Calculated properties

NiTiCl₆ (R3)
functional: DFT (LDA)
calculated band gap: 0.97 eV

ordered SnS₁.₅Se₀.₅ (Cm), ultrathin sheet, number of layers: 4
functional: r2SCAN+D3(BJ)
calculated band gap: 1.07 eV

Pb₃Sn₂Se₃S₂ (Cm)
functional: DFT-HSE06
calculated band gap: 0.59 eV

Mg4Ag3Au (Im-3m)
functional: DFT-PBEsol
calculated band gap: 0.00 eV

quartz (SiO₂) (P3₁21)
functional: HSE06+D3(BJ)
calculated band gap: 7.67 eV
measured: band gap 9.0 eV (quartz, approximate)

GaAl₂AsP₂ (Imm2)
functional: GW (G₀W₀@PBEsol)
calculated band gap: 2.09 eV

Fe2P2S3Se3 (Cm), sheet, 2 layers
functional: DFT (LDA)
calculated band gap: 0.00 eV

CoAuIn₂Al₂(112̄0) surface (R3̄m), t_film = 8.4 Å
functional: DFT-PBEsol
calculated band gap: 0.00 eV

InBr (Cmcm), (010) surface, 6.0 Å film
functional: DFT-PBEsol
calculated band gap: 2.27 eV
measured: InBr (Cmcm): band gap 2.13 eV (an indirect exciton gap, at 2 K, by wavelength-modulated absorption, on a single crystal)

CdHgSTe (R3m), (11-20) surface, 8.7 Å film
functional: DFT-PBE
calculated band gap: 0.94 eV

Mg2PtAg (P4/mmm), (110) surface, 8.8 Å film
functional: PW91
calculated band gap: 0.00 eV

ordered HgSe₀.₅Te₀.₅(112̄0) surface (P3m1), t_film = 6.9 Å
functional: DFT-HSE06
calculated band gap: 1.63 eV

MgCuP(100) surface (Pnma), t_film = 6.5 Å
functional: DFT (LDA)
calculated band gap: 0.00 eV

hexagonal close-packed Ru(0001) surface, t_film = 10.6 Å
functional: PBE+SOC
calculated band gap: 0.00 eV
measured: bulk Ru (P63/mmc): band gap 0 eV (a metal, no gap)

ordered W₀.₅Mo₀.₅Se₀.₂₅S₀.₂₅Te₁.₅ (Cm)
functional: DFT (LDA)
calculated band gap: 0.46 eV

zincblende InP (F4̄3m)
functional: HSE06@PBE
calculated band gap: 1.32 eV
measured: band gap 1.35 eV (300 K)

CdCl2 (R-3m)
functional: PBE0@PBE
calculated band gap: 5.49 eV
measured: band gap 6.4 eV (single crystal, near-normal-incidence reflectance)

AuCu2Al (Pmmm), (110) surface, 6.6 Å film
functional: vdW-DF2
calculated band gap: 0.00 eV

Al₂O₃(112̄0) surface (R3m), t_film = 9.0 Å
functional: HSE06@PBE
calculated band gap: 5.11 eV
measured: bulk Al2O3 (α (corundum), R-3c): band gap 9.0 eV (approximate value)

BaTe, (110) film, about 10 Å thick
functional: HSE06@PBE
calculated band gap: 2.25 eV

orthorhombic GeS (Pnma)
functional: DFT-HSE06
calculated band gap: 1.64 eV
measured: band gap 1.8 eV (300 K)

In3Al3P3SbAs2 (Pm)
functional: DFT-PBE
calculated band gap: 0.00 eV

trigonal LiNbO₃(112̄0) surface, t_film = 5.1 Å
functional: HSE06@PBE
calculated band gap: 5.50 eV
measured: bulk LiNbO3 (R3c): band gap 4.0 eV (approximate value)

MgSnBr₆, ultrathin sheet
functional: DFT-HSE06
calculated band gap: 3.13 eV

pyrite-type GeO₂(001) surface, t_film = 9.5 Å
functional: PBEsol+D3
calculated band gap: 1.96 eV
measured: bulk GeO2 (rutile, P42/mnm): band gap 4.68 eV (10 K, optical absorption)

ordered In₀.₅Ga₀.₅S₀.₅Te₀.₅ (C2)
functional: revTPSS
remark: doubtful: the gap is so narrow that the bands may be crossed or inverted
calculated band gap: 0.13 eV

ordered Sr₀.₅Ca₀.₅HfO₂F₂ (Pm)
functional: HSE06@PBE
calculated band gap: 6.39 eV

BaPbHf₂O₆ (P4/mmm)
functional: mBJ
calculated band gap: 4.54 eV

Sc₃AlIn₂N₆ (Pmm2)
functional: HSEsol
calculated band gap: 2.19 eV

ordered In₀.₂₅Ga₀.₇₅As₀.₇₅Sb₀.₂₅(010) surface (Cm), t_film = 8.3 Å
functional: DFT-PBEsol
calculated band gap: 0.90 eV

HfGeO4 (Cmmm), (010) surface, 13.4 Å film
functional: HSE06@PBE
calculated band gap: 3.03 eV

Mg₃SeO₆ (R3̄)
functional: r2SCAN+rVV10
calculated band gap: 3.39 eV